{"formula": "CsCl-type HoRh", "xc": "optB86b-vdW", "ΔE_f [eV per atom]": -0.92, "observed": "formation enthalpy = -174 kJ/mol (298 K, high temperature calorimetry)"}
{"formula": "CrSi", "sg": "P213", "xc": "MS2", "ΔE_f [eV per atom]": -0.10, "observed": "formation enthalpy = -13.1 kcal/mol, or -0.284 eV/atom (298 K)"}
{"formula": "orthorhombic LaGaO3", "xc": "PBE+D3", "ΔE_f [eV per atom]": -2.76}
{"formula": "PbCl2-type BaBr2", "xc": "PBE0", "ΔE_f [eV per atom]": -2.47, "observed": "formation enthalpy = -757.2 kJ/mol (quoted from a thermochemical compilation)"}